When Zn vacancy in ZnAlON (Pmc21) is calculated with the study of a defect (r²SCAN+rVV10, against HSE06's band edges, with one trapped carrier's self-interaction removed), the energy of formation of the defect with the Fermi energy at the gap centre, in the growth limit that favours it is 4.09 eV.
When triclinic Zn8HfTi7N16 (zinc hafnium titanium nitride) (#1) is calculated with r²SCANh, the computed band-gap energy (incl. SOC) is 3.45 eV, the calculated density is 5.41 g cm⁻³ and the energy above the convex hull of competing phases is 10 meV atom⁻¹.
When rhombohedral PbGaO2 (lead gallium oxide) (#166) is calculated with DFT-r2SCAN, the volume per atom is 14.1 Å³/atom.
When a neutral Zn-site vacancy in tetragonal AgZn2InTe4 (silver zinc indium telluride) (#121) is calculated with r²SCAN+rVV10, the change in total cell magnetization due to one vacancy is 0.00 μB.
We ran DFT-r2SCAN on tetragonal YBi2O4Cl (#123) and found that its volume per atom is 16.8 Å³/atom. As measured, it has a volume of 16.46 Å³/atom (diffraction).
When Nb2PtAl3 (P63/mmc) is calculated with r²SCAN+rVV10, the formation energy from the elements is -0.76 eV/atom.
When a (010) slab of orthorhombic ZrTa2C2 (zirconium tantalum carbide) (#71) is calculated with DFT-r2SCAN (remark: on (010), next to Ta), the H2 dissociation barrier relative to the adsorbed molecule at the r2SCAN level is 0.12 eV, the DFT-r2SCAN energy of side-by-side H2 dissociation products is -2.35 eV and the r2SCAN transition-state energy for H2 dissociation is -0.10 eV.
We ran DFT (LDA) on the (22-43) surface of C40 NbSi2 (P6222) and found that its work function is 4.62 eV. Experiment gives NbSi2 (P6222) a work function of 4.18 eV (298 K).